Computed values

Crystal; Space group; Case; Functional; Remark; Result; observed
Ba₂LaAsO₆; Fm3̄m, #225; -; r²SCAN; -; volume 14.9 Å³ per atom; -
HgMoO₄ (mercury(II) molybdate); C2/c, #15; +1.2% biaxial strain parallel to (100); r²SCAN; -; volume 14.0 Å³ per atom; unstrained HgMoO4 (C2/c): volume = 13.58 Å³/atom (diffraction)
Zn₄Mg₂Se₄TeS; Cm, #8; -; rMS-RPBEl; doubtful: it includes the strain energy of another functional's geometry; formation energy -0.75 eV per atom; -
CaPtN; P42/mmc; -; r2SCAN+SOC; -; volume 16.8 Å³ per atom; -